Calculated properties

Task: estimate the rigid-ion Morse (force field) result for rhombohedral TiBaO$_{3}$ [R3m] (-1.5% uniaxial strain along [0001]) (remark: doubtful).
Answer: V/N 13 Å³ per atom
Measurements on unstrained TiBaO3 (R3m) find a volume of 12.84 Å³/atom (diffraction).

Task: estimate the RPBE result for cubic Be$_{2}$C [Fm-3m] (at 5 GPa).
Answer: V/N 7 Å³ per atom
In experiments on Be2C (Fm-3m) at ambient pressure, the volume is 6.77 Å³/atom (diffraction).

Task: estimate the PET-OMat-S (machine-learned potential) result for Ti2CS [P63/mmc] (-2% biaxial strain in the (0001) plane).
Answer: V/N 12 Å³ per atom
As measured, unstrained Ti2CS (P63/mmc) has a volume of 12.49 Å³/atom (diffraction).

Q: What does DFT-PBE give for CoCuAl3 [P3m1]?
A: The V/N is 14 Å³ per atom.

Q: What does DFT-PBEsol give for γ-CuI [F-43m]?
A: The V/N is 26 Å³ per atom.
In experiments on CuI (F-43m), the volume is 29.08 Å³/atom (diffraction).

Q: What does DFT-PBE give for 3C-SiC (at 6 GPa)?
A: The V/N is 10 Å³ per atom.
In the lab, SiC (F-43m) at ambient pressure shows a volume of 10.35 Å³/atom (diffraction).

Task: estimate the DFT-PBEsol result for Ru2Ir [P-3m1].
Answer: V/N 14 Å³ per atom

Task: estimate the GFN1-xTB (tight binding) result for orthorhombic BN [Fmm2] (+1% biaxial strain in the (010) plane).
Answer: V/N 9 Å³ per atom
As measured, unstrained BN (F-43m) has a volume of 5.91 Å³/atom (diffraction).

Task: estimate the DFT-PBEsol result for rhombohedral ordered AlP$_{0.25}$As$_{0.75}$ [R3m].
Answer: V/N 22 Å³ per atom

Q: What does PET-OMAD-S (machine-learned potential) give for orthorhombic Al$_{3}$P$_{2}$N [Cmc2$_{1}$]?
A: The V/N is 16 Å³ per atom.

Task: estimate the optB88-vdW result for trigonal V$_{2}$C [P-3m1].
Answer: V/N 11 Å³ per atom
When V2C (Pbcn) is measured, the volume is 10.99 Å³/atom (diffraction).

Task: estimate the MEAM (force field) result for FeSi-type AlPt (at 5 GPa).
Answer: V/N 14 Å³ per atom